Calculated properties

compound & symmetry & case & measured & theory & remark & result \\
\hline
tetragonal MgTiCo6C2 & P4/mmm, tetragonal & uniaxial [100] strain of +1% & - & MACE-MPA-0 (machine-learned potential) & - & ΔE vs. the undeformed cell 0.971 meV/atom; uniaxial normal stress (compression negative) 2.946 GPa \\
Ge5SiN8 & I-4 & +6.75% shear strain between [100] and [001] & - & PBE & - & ε(0) 11.9 \\
cubic ZrN & - & - & bulk modulus 248 GPa & r2SCAN & - & incompressibility 265 GPa \\
Cs2RbInF6 & Fm-3m & -4.5% uniaxial strain along [111] & - & PBE+D3(BJ) & - & electron effective mass 0.51 mₑ \\
α-Li2O & - & - & - & r2SCAN & - & lowest ω_opt(Γ) (< 0 if imaginary) 462.9 cm-1 \\
monoclinic SnO2 & Cc, monoclinic & - & SnO2 (phase not stated): band gap 3.5 eV (before swift heavy ion irradiation) & SCAN & - & calculated VBM–CBM gap 2.58 eV \\
HfNbCr2Mo4 & P4/mmm & on the lattice of HfNbW2Mo4 & - & PBEsol & doubtful: the average over energy may be far from the value at the Fermi level itself, and can even change the other way & density of states N(E) averaged over approximately EF ± 0.2 eV 0.739 states/eV per atom \\
SnSiGe2 & R3m & +2.4% uniaxial strain along [0001] & - & PBEsol & - & avg. transverse strain εT -0.455 % \\